PBE run on β-CdTeO3 finished: cell volume per atom = 16 Å3/atom [lab value: volume 14.95 Å³/atom (293 K, diffraction)]
BEEF-vdW run on iron aluminum silicide (Fe3Al2Si4) (space group Cmcm) finished: cell volume per atom = 12 Å3/atom [lab value: volume 12.81 Å³/atom (293 K, diffraction)]
BEEF-vdW run on InBr (space group Cmcm) finished: cell volume per atom = 37 Å3/atom [lab value: volume 32.67 Å³/atom (diffraction)]
r2SCAN0 run on tetragonal Mn2Sb finished: cell volume per atom = 21 Å3/atom [lab value: volume 18.17 Å³/atom (diffraction)]
vdW-DF2 run on L12 LuPt3 finished: cell volume per atom = 19 Å3/atom [lab value: volume 16.33 Å³/atom (diffraction)]
r2SCAN+D4 run on Heusler Co2VGa finished: cell volume per atom = 12 Å3/atom [lab value: volume 12.08 Å³/atom (diffraction)]
BLYP run on lanthanum germanide (La5Ge3) (space group P63/mcm) finished: cell volume per atom = 32 Å3/atom
rVV10 run on iron phosphide (Fe3P) (space group I-4) finished: cell volume per atom = 11 Å3/atom
rev-vdW-DF2 run on dhcp La finished: cell volume per atom = 35 Å3/atom [lab value: volume 37.42 Å³/atom (diffraction)]
PET-OMat (a learned potential that was trained on PBE), at its own relaxed structure and not DFT's run on C49 ZrSi2 finished: cell volume per atom = 17 Å3/atom [lab value: volume 16.79 Å³/atom (diffraction)]
LDA run on kesterite-type Cu2ZnGeSe4 finished: cell volume per atom = 21 Å3/atom [lab value: Cu2ZnGeSe4 (I-42m): volume 21.73 Å³/atom (diffraction)]
HSE06+D3 run on B2 TiCo (space group Pm-3m) finished: cell volume per atom = 13 Å3/atom